{"formula": "MgGaAlO4", "sg": "Imma", "xc": "r²SCAN", "calculated band gap [eV]": 4.22}
{"formula": "AgAl4Sb3Te2", "sg": "I-4m2", "xc": "DD-r2SCANH with spin-orbit coupling", "calculated band gap [eV]": 1.52}
{"formula": "Tl2CdTe2", "sg": "Ibam", "xc": "r2SCANh", "calculated band gap [eV]": 1.54}
{"formula": "yttrium sesquitelluride (Y2Te3)", "sg": "Immm", "xc": "HSE06+D3", "calculated band gap [eV]": 0.90}
{"formula": "CsAlO2", "sg": "Fd-3m", "xc": "r²SCAN", "calculated band gap [eV]": 5.37}
{"formula": "pyrochlore yttrium hafnate", "xc": "PBE0", "calculated band gap [eV]": 5.54}
{"formula": "NaWO2N", "sg": "C2/c", "xc": "HSE06", "calculated band gap [eV]": 4.09}
{"formula": "NaMoO2(BrO4)", "sg": "P21212", "xc": "DD-r2SCANH with spin-orbit coupling", "calculated band gap [eV]": 4.72}
{"formula": "TeSeO4", "sg": "Cc", "xc": "HSE06", "calculated band gap [eV]": 4.18}
{"formula": "Ga2Al2Sb3As", "sg": "C2", "xc": "r2SCANh", "calculated band gap [eV]": 1.43}
{"formula": "lutetium bismuthide (LuBi)", "sg": "P-6m2", "xc": "r²SCAN", "calculated band gap [eV]": 0.00, "measured": "LuBi (Fm-3m): band gap = 0 eV (metallic, no gap)"}
{"formula": "RbBiO2", "sg": "C2/c", "xc": "HSE06", "calculated band gap [eV]": 3.05}
{"formula": "half-Heusler HfNiSi", "xc": "r²SCAN", "calculated band gap [eV]": 0.84}
{"formula": "Ag3Au3Ge10P12", "sg": "C2", "xc": "HSE06", "calculated band gap [eV]": 0.82}
{"formula": "titanium diselenide (TiSe2)", "sg": "R-3m", "xc": "r2SCAN+D4", "calculated band gap [eV]": 0.00, "measured": "TiSe2 (P-3m1): band gap = 0.07 eV"}
{"formula": "Tl2SrSb4Si4O20", "sg": "P-31m", "xc": "HSE06", "calculated band gap [eV]": 4.03}